Simulation summary

B3PAsSb in No. 156 / PET-MAD-S 1.6 (machine-learned potential) / C44: 97.64 GPa / Hill-averaged Poisson ratio: 0.180 / estimated Vickers hardness (empirical correlation): 16.51 GPa / polycrystalline longitudinal sound velocity: 7.491 km s⁻¹ / v_t (polycrystal): 4.678 km s⁻¹ / Debye temperature from elastic constants: 630.6 K
PdCd3 in No. 221 / PBE / bulk modulus B: 83 GPa
GeSi5 in No. 8, +2.4% equibiaxial strain in (001), other strain components zero / PET-OMAD-S (machine-learned potential) / total energy per atom referenced to zero strain: 14.75 meV/atom / average in-plane stress (σ_xx + σ_yy)/2 (tensile > 0): 4.233 GPa
PdNi2 in No. 15 / PBEsol / lattice parameter a: 4.453 angstrom / cell parameter along the b axis: 7.671 angstrom / lattice parameter c: 4.458 angstrom / density ρ: 10.39 g/cc / mean nearest-neighbour distance: 2.509 angstrom / angle between the a and c axes of the conventional cell: 110.0 degrees
TiGeSi in No. 22, uniaxial [001] strain of -3% / r2SCAN / calculated E_gap: 0.00 eV
ordered Si2.5Ge0.5C2 in No. 44 / r2SCAN / near-Fermi-level density of states (DOS, window half-width ≈ 0.2 eV): 0.070 states/eV per atom
NaSbS2 in R-3m / PBEsol / lowest optical-branch frequency at the BZ center (negative for an imaginary mode): 77.46 1/cm
ordered ScIn0.5Ga0.5YN3 in No. 5 / LDA (remark: doubtful: it includes the strain energy of another functional's geometry) / enthalpy of formation: -1.50 eV per atom
cubic boron monoarsenide, +0.5% (001) biaxial strain / SCAN / cell volume per atom: 13.7 Å^3/atom [expt.: unstrained BAs (F-43m): volume 13.63 Å³/atom (diffraction)]
ordered Ga0.25Al0.75As in No. 38, uniaxial [100] strain of -3% / r²SCAN+D3(BJ)-ATM / ε_s: 10.8
ordered Ge1.5Si1.5N4 in No. 146 / PET-OMat-S (machine-learned potential) / cell volume per atom: 10.7 Å^3/atom
α-tin(II) oxide in No. 129, initial structure: Cmce, variant 2 / MACE-MPA-0 (machine-learned potential) (remark: doubtful: it includes the strain energy of another functional's geometry) / enthalpy of formation: -1.39 eV per atom [expt.: formation enthalpy -286 kJ/mol, or -1.48 eV/atom (tetragonal)]